Calculated properties

## C$_5$H$_8$N$_2$O$_2$ (space group Pnma, orthorhombic)
r2SCAN+rVV10 results
atomic volume: 8.6 Å³ per atom
experiment: volume = 9.17 Å³/atom (150 K, diffraction)